{"formula": "niobium diselenide", "case": "nanosheet", "xc": "DFT (r2SCAN)", "mean density of states in a window of roughly ±0.2 eV centred on EF [states/eV per atom]": 0.670}
{"formula": "Ca-Ga compound Ca3Ga", "sg": "Fm-3m, No. 225", "case": "external pressure of 2 GPa", "xc": "DFT (r2SCAN)", "mean density of states in a window of roughly ±0.2 eV centred on EF [states/eV per atom]": 0.686, "average Fermi velocity [10⁵ m/s]": 3.704}
{"formula": "Hf2Ge", "sg": "I4/mcm", "case": "-1.5% biaxial strain in the (100) plane", "xc": "DFT-PBEsol", "mean density of states in a window of roughly ±0.2 eV centred on EF [states/eV per atom]": 0.369, "strain energy [meV per atom]": 8.349, "average in-plane stress (tensile positive) [GPa]": -4.742}
{"formula": "AuBe5-type HfNi5", "xc": "DFT-PBE", "mean density of states in a window of roughly ±0.2 eV centred on EF [states/eV per atom]": 1.133}
{"formula": "Ni5Cd4Ga", "sg": "P4/m", "xc": "DFT-PBEsol", "mean density of states in a window of roughly ±0.2 eV centred on EF [states/eV per atom]": 0.591}
{"formula": "HfZrCoP", "sg": "Pm", "xc": "DFT (LDA)", "mean density of states in a window of roughly ±0.2 eV centred on EF [states/eV per atom]": 0.767}
{"formula": "Li-Ag compound LiAg2", "sg": "Fd-3m, No. 227", "case": "-2% isotropic strain within the (001) plane", "xc": "AM05", "mean density of states in a window of roughly ±0.2 eV centred on EF [states/eV per atom]": 0.311}
{"formula": "Zr2SiO3", "sg": "P-6m2, No. 187", "xc": "DFT-PBE", "mean density of states in a window of roughly ±0.2 eV centred on EF [states/eV per atom]": 0.581}
{"formula": "strontium cobalt tungstate", "sg": "Fm-3m, No. 225", "lab value": "Sr2CoWO6 (P21/c): ordered moment = 2.35 μB (powder, for Co, 4 K, neutron diffraction)", "xc": "SCAN", "mean density of states in a window of roughly ±0.2 eV centred on EF [states/eV per atom]": 0.446, "spin polarization ratio near the Fermi energy [%]": -100, "maximum local spin moment [μ_B]": 2.703}
{"formula": "CdNiO2", "sg": "R-3m", "xc": "DFT-PBEsol", "remark": "doubtful", "mean density of states in a window of roughly ±0.2 eV centred on EF [states/eV per atom]": 0.068, "spin polarization ratio near the Fermi energy [%]": 36.02}
{"formula": "Fe-Pt-Ni compound Fe6PtNi", "sg": "P4/mmm, No. 123", "case": "uniaxial ε_[100] = -1.5%, ε⊥ = 0", "xc": "DFT-PBEsol", "mean density of states in a window of roughly ±0.2 eV centred on EF [states/eV per atom]": 1.029, "spin polarization ratio near the Fermi energy [%]": -50.50, "maximum local spin moment [μ_B]": 2.662, "strain energy [meV per atom]": 2.660, "uniaxial stress (tension positive) [GPa]": -4.576}
{"formula": "WTiO4 (tungsten titanium oxide)", "sg": "I-4m2, No. 119", "xc": "revTPSS", "mean density of states in a window of roughly ±0.2 eV centred on EF [states/eV per atom]": 0.300}
{"formula": "ordered In0.5Ga0.5SbN2", "sg": "P3m1, No. 156", "case": "constrained to the InGaAl2N4 lattice", "xc": "DFT-PBE", "mean density of states in a window of roughly ±0.2 eV centred on EF [states/eV per atom]": 0.186}
{"formula": "LiIrAl2", "sg": "Fm-3m", "xc": "PBE+SOC", "mean density of states in a window of roughly ±0.2 eV centred on EF [states/eV per atom]": 0.393, "average Fermi velocity [10⁵ m/s]": 7.259}
{"formula": "TiTaSi4 (titanium tantalum silicide)", "sg": "Amm2, No. 38", "case": "+1.5% biaxial (001) strain at constant perpendicular cell length", "xc": "DFT (LDA)", "mean density of states in a window of roughly ±0.2 eV centred on EF [states/eV per atom]": 0.435, "strain energy [meV per atom]": 8.496, "average in-plane stress (tensile positive) [GPa]": 5.976}
{"formula": "Nb", "sg": "Im-3m", "case": "at 8 GPa", "xc": "DFT-PBEsol", "mean density of states in a window of roughly ±0.2 eV centred on EF [states/eV per atom]": 1.427, "average Fermi velocity [10⁵ m/s]": 5.920}